Simulation summary

Crystal, Symmetry, Case, Theory, Remark, Result, measured
In3GaP2Sb2, "C2/m, #12", -, r2SCAN-L, -, atomic volume 23.6 Å³ per atom, -
wurtzite zinc selenide, "P63mc, #186", -, r2SCAN+D3(BJ), -, atomic volume 22.2 Å³ per atom, volume = 22.39 Å³/atom (diffraction)
SrLa2TiO6, "R-3, #148", -, evGW0@r2SCAN, -, calculated smallest direct gap 5.864 eV, -
LaNiBi2, P4/nmm, on the lattice of LaPdBi2, MS2, -, mean density of states in a window of roughly ±0.2 eV centred on EF 0.684 states/eV per atom, -
BaCdO2, "R-3m, #166", -, HLE16, -, electron effective mass m* 0.39 m_0, -
MgZn2F6, "P-31m, #162", -, PBEsol, without LO-TO splitting, ω_max(Γ) 466 1/cm, -
TeSe2, "C2, #5", uniaxial [010] strain of +1.6%, SevenNet-l3i5+D3(BJ) (machine-learned potential), doubtful: it relaxed to a cell whose proportions differ from the given one's by over 8%; without LO-TO splitting, ω_max(Γ) 187 1/cm, -
V4W, "R-3m, #166", -, r2SCAN, -, a 4.274 angstrom; unit cell dimension c 13.07 angstrom; crystallographic density Dx 9.343 g/cc; nearest-neighbor distance averaged over all atoms 2.586 angstrom, -
GaIn4As3P2, R3m, -, PET-MAD-S 1.6 (machine-learned potential), without LO-TO splitting, ω_max(Γ) 333 1/cm, -
YScV2O8, I-4, +1.5% biaxial strain in the (001) plane, r2SCAN, -, atomic volume 11.3 Å³ per atom, -
tetragonal yttrium dicarbide, -, "ε = +2% along [110], all other strain components zero", MS2, -, mean density of states in a window of roughly ±0.2 eV centred on EF 0.257 states/eV per atom; mean magnitude of the group velocity on the Fermi surface 9.252 10⁵ m/s, -
AlB6N4P3, "R3m, #160", -, HSE06, -, calculated band gap Eg 0.49 eV, -
InBi (indium bismuthide), "P4/nmm, #129", -, rev-vdW-DF2, -, lowest ω_opt(Γ) (< 0 if imaginary) 41.98 1/cm, -
TaAs, Immm, on the lattice of TaSi, r2SCAN, -, electron-phonon coupling constant λ 1.037; electron mean free path λ (300 K) 2.729 nm, -
Ba2Bi2O5, Ima2, -, vdW-DF2, doubtful: it includes the strain energy of another functional's geometry, enthalpy of formation -2.07 eV per atom, -
Hf2GeN, "P63/mmc, #194", -, PBEsol, -, "C33 292.0 GPa; C44 134.8 GPa; ν_VRH 0.277; longitudinal sound velocity vl (polycrystalline) 5.001 km s⁻¹; speed of sound (shear waves, polycrystal) 2.777 km s⁻¹; elastic-constant Debye temperature TD 374.2 K", -
Cd2Zn3O5, "R3m, #160", with the lattice vectors of Mg2Zn3O5, PBE0, -, calculated band gap Eg 2.18 eV, "Cd0.4Zn0.6O (alloy, wurtzite, P63mc): optical gap = 2.95 eV (direct, electrodeposited polycrystalline film, optical transmission)"
RuNi, "R-3m, #166", -, r2SCAN, -, crystallographic density Dx 10.90 g/cc; nearest-neighbor distance averaged over all atoms 2.564 angstrom; a 2.599 angstrom; unit cell dimension c 12.48 angstrom; average Ru-site bond length (12 nearest neighbors) 2.582 angstrom, -
CaMgGe, F-43m, on the lattice of CaMgSi, r2SCAN, -, calculated band gap Eg 0.94 eV, -
ferroelectric lithium niobate, -, -1% (0001) biaxial strain, BLYP, -, E_strained − E_unstrained 1.551 meV/atom; average in-plane stress (tensile positive) -2.179 GPa, -
Hf3S4Te2, P-3m1, -, r2SCAN+rVV10, without LO-TO splitting, ω_max(Γ) 311 1/cm, -
W2RhCo, "I4/mmm, #139", -, MACE-MPA-0 (machine-learned potential), without LO-TO splitting, ω_max(Γ) 209 1/cm, -
IrPt2Zn, P4/mmm, -, PBEsol, -, "lowest ω_opt(Γ) (< 0 if imaginary) 104.6 1/cm; ρab (phonon-limited, 300 K) 13.05 μΩ·cm; c-axis resistivity due to electron-phonon scattering at 300 K 13.00 μΩ·cm; electron-phonon coupling constant λ 0.435; electron mean free path λ (300 K) 6.408 nm", -
Cd3ZnS3Te, Pm, "+1% biaxial strain in the (010) plane, other dimensions held", r2SCAN, -, E_strained − E_unstrained 2.088 meV/atom; average in-plane stress (tensile positive) 1.249 GPa, -
GdTaO4 (gadolinium tantalate), "P2/c, #13", strained +3% in shear between [010] and [100], PBEsol, without LO-TO splitting, ω_max(Γ) 793 1/cm, -
Sr2FeTaO6, "Fm-3m, #225", -, HSE06, not the ground state, net magnetic moment μ 0.50 μ_B/atom, -
La2Zn2AlGa, Cm, -, PBEsol, -, enthalpy of formation -0.48 eV per atom, -
Sr2Ni3P4, "P-4m2, #115", -, PET-OMat-S (machine-learned potential), -, "C44 73.91 GPa; ν_VRH 0.231; longitudinal sound velocity vl (polycrystalline) 5.836 km s⁻¹; speed of sound (shear waves, polycrystal) 3.450 km s⁻¹; elastic-constant Debye temperature TD 444.4 K", -
Fe2GaV, Fm-3m, -2.25% biaxial strain in the (001) plane, r2SCAN, -, lowest ω_opt(Γ) (< 0 if imaginary) 224.8 1/cm, -
CaIrGaAl, R3m, -, LDA (VWN), -, mean density of states in a window of roughly ±0.2 eV centred on EF 0.397 states/eV per atom; mean magnitude of the group velocity on the Fermi surface 5.428 10⁵ m/s, -
BaAlSiF, "P4/nmm, #129", -, HSE06, -, calculated band gap Eg 0.00 eV, -
YVO4, I41/amd, -, DD-RSH-CAM, -, calculated band gap Eg 5.96 eV, "band gap = 3.7 eV (phosphor host, Eu activated)"